Formula	Space group	System	Theory	Remark	Result	measured
cubic BaF2	Fm-3m	-	r²SCAN0	-	stiffness matrix element C33 97.1 GPa; stiffness matrix element C44 27.6 GPa; stiffness matrix element C66 27.6 GPa	C44 25.35 GPa (cubic, single crystal, 298 K)
copper	Fm$\bar{3}$m	-	BEEF-vdW	-	aggregate shear modulus 45.3 GPa; polycrystalline Young's modulus E 121 GPa; isotropic Poisson ratio ν 0.335; stiffness matrix element C11 153 GPa; stiffness matrix element C12 106 GPa; stiffness matrix element C13 106 GPa	shear modulus 46 GPa (298 K, annealed), Young's modulus 130 GPa (fcc), Poisson's ratio 0.34 (isotropic), C11 168 GPa (fcc, single crystal, 298 K), C12 123 GPa (fcc, single crystal, 298 K)
Tb$_{2}$Ba$_{3}$P$_{4}$S$_{16}$	Pbcn	at the r2SCAN geometry	PBE0	4f levels left out	computed band gap E$_{g}$ 4.12 eV	-
strontianite (SrCO3)	Pnma	-	r²SCAN+D4, Reuss's bound, as under hydrostatic pressure	-	bulk modulus B 64 GPa	bulk modulus 59 GPa (strontianite (aragonite type), single crystal, 298 K, adiabatic, aggregate from single-crystal stiffnesses, Brillouin spectroscopy)
Hg$_{3}$Cs$_{2}$S$_{4}$	Ibam	after r2SCAN+rVV10 structural relaxation	PBE0	-	computed E$_{g}$ (direct) 3.58 eV	band gap 2.81 eV (direct)
RbScSe$_{2}$O$_{6}$	P6$_{3}$mc	-	r²SCAN+rVV10	-	a-axis lattice constant 5.615 Å; lattice parameter c 11.841 Å	a = 5.593, c = 12.233 Å (298 K, diffraction)
CuNb3O8	P21/c	-	PBE+D3	-	mean atomic volume 11.6 Å^3/atom	volume 11.67 Å³/atom (diffraction)
potassium niobate	Pm$\bar{3}$m	-	SCAN	-	stiffness matrix element C33 427 GPa; stiffness matrix element C44 101 GPa; stiffness matrix element C66 101 GPa	C44 90 GPa (cubic perovskite)
molybdenum oxydichloride	C2/m	-	revPBE+D3	-	mean atomic volume 18.7 Å^3/atom	-
Na$_{6}$Si$_{3}$OS$_{8}$	P2$_{1}$/c	-	HSEsol	-	E$_{form}$ -1.32 eV atom⁻¹	-
CoBr2	P-3m1	-	optB88-vdW	-	mean atomic volume 24.1 Å^3/atom	-
ScF3	Pm-3m	-	B3LYP	-	ion-clamped dielectric constant 2.03	-
green phase CuHo2BaO5	-	-	PBE+D3	in its own antiferromagnetic order; 4f moments left out	net magnetization 0.00 μB per atom	-
MnBr2	P-3m1	-	rVV10	-	E$_{form}$ -0.73 eV atom⁻¹	formation enthalpy -371.1 kJ/mol (298 K)
xenotime terbium phosphate	-	-	revPBE+D3	-	mean atomic volume 12.2 Å^3/atom	volume 12.19 Å³/atom (diffraction)
famatinite-type Cu$_{3}$SbSe$_{4}$	-	-	rVV10	-	E$_{form}$ -0.15 eV atom⁻¹	formation enthalpy -178.6 kJ/mol (powder, 298 K, EMF)